First-principles data

cubic perovskite caesium cadmium fluoride by r2SCAN => formation energy per atom -2.72 eV/atom
H2HfWO6 (space group R-3) by PBE => formation energy per atom -1.92 eV/atom
WCo2Al (space group Fm-3m), ferromagnetically ordered by SCAN (remark: doubtful: it includes the strain energy of another functional's geometry) => formation energy per atom -0.29 eV/atom
HfNbN2 (space group Cm) by r2SCAN+rVV10 (remark: doubtful: it includes the strain energy of another functional's geometry) => formation energy per atom -1.63 eV/atom
InCuS2 (space group P3m1) by PET-OMAD-S (machine-learned potential) => formation energy per atom -0.43 eV/atom; vs lab value: InCuS2 (I-42d): formation enthalpy -221.7 kJ/mol
Ir4Pd4GeSi7 (space group Pm) by SCAN (remark: doubtful: it includes the strain energy of another functional's geometry) => formation energy per atom -0.69 eV/atom
Fe2CoNiB2 (space group Fmm2) by r2SCAN (remark: doubtful: it includes the strain energy of another functional's geometry) => formation energy per atom -0.16 eV/atom
Si4GeSn3 (space group P2) by MS2 (remark: doubtful: it includes the strain energy of another functional's geometry) => formation energy per atom 0.16 eV/atom
KLaTi2O6 (space group P4/mmm) by PBEsol => formation energy per atom -3.19 eV/atom
SrGdCuSe3 (space group Pnma) by PBE+U => formation energy per atom -1.78 eV/atom
PtCo (space group C2/m) by LDA (remark: doubtful: it includes the strain energy of another functional's geometry) => formation energy per atom 0.02 eV/atom; vs lab value: PtCo (P4/mmm): formation enthalpy -26.8 kJ/mol (ordered)
EuLa2Ni3Zn (space group Cmcm) by PBE+U => formation energy per atom -0.28 eV/atom
Cs4SnS4 (space group P-43m) by PBE => formation energy per atom -1.00 eV/atom
Ca2LaCP (space group P4mm) by PET-OMAD-S (machine-learned potential) => formation energy per atom -0.43 eV/atom
KTaO3 (space group R3m) by PBEsol => formation energy per atom -2.76 eV/atom; vs lab value: KTaO3 (perovskite, Pm-3m): formation enthalpy -1408 kJ/mol, or -2.919 eV/atom (powder, calorimetry)
AuLi2F3 (space group I4/mmm) by PBEsol (remark: doubtful: it includes the strain energy of another functional's geometry) => formation energy per atom -1.82 eV/atom